An ultrathin sheet of monoclinic SSeSn in C2/c, No. 15 (N = 2 layers) was studied in r2SCAN+rVV10, where its theoretical band gap E_g equals 1.40 eV. As measured, SSeSn (alloy, P-3m1) has a band gap of 1.59 eV (nanostructure, diffuse reflectance).
A sheet of VSn2S6 in R-3 (2 layers) was studied in optB86b-vdW, where its electronic DOS in a window of about ±0.2 eV centered on the Fermi energy equals 0.296 states/eV per atom.
a (11-20)-oriented rhombohedral As2BeK2Rb2 surface in R-3m, No. 166 (d_slab = 14.2 Å) was studied in WC, where its electron affinity (EA) equals 2.48 eV.
a (100)-oriented tetragonal Cl3CuRb surface in I4/mcm, No. 140 (d_slab = 3.5 Å) was studied in r²SCAN (remark: doubtful: the k-mesh, or the interpolation on it, may be too coarse), where its electronic DOS in a window of about ±0.2 eV centered on the Fermi energy equals 0.013 states/eV per atom.
Within r²SCAN, a La atom occupying a Sr lattice site (La_Sr) in hexagonal CuPSr in P-6m2, No. 187 (substitution level 1/8) is found to have an electronic DOS in a window of about ±0.4 eV centered on the Fermi energy of 0.271 states/eV per atom.
VPt3 in Pm-3m was studied in r2SCAN+D3(BJ)-ATM, where its electronic DOS in a window of about ±0.4 eV centered on the Fermi energy equals 0.880 states/eV per atom, its degree of spin polarisation around E_F equals 56.55 % and its highest spin moment of any atom equals 1.755 μ_B. Measurements on VPt3 (phase not stated) find an ordered moment of 1 μB (for V, 1.7 K, atomically ordered).
a (100)-oriented tetragonal AgBr6Cs2Cu surface in I4/mmm, No. 139 (d_slab = 11.1 Å) was studied in SOGGA, where its electron affinity (EA) equals 5.69 eV.
Within HSE12s, a neutral La monovacancy (V_La) (next to 2 As, 1 Ge and 3 Te) in triclinic AsGe2La6Te3 in P-1, No. 2 (cell size N_atoms = 36) (remark: doubtful: the average over energy may be far from the value at the Fermi level itself, and can even change the other way) is found to have an electronic DOS in a window of about ±0.4 eV centered on the Fermi energy of 0.199 states/eV per atom.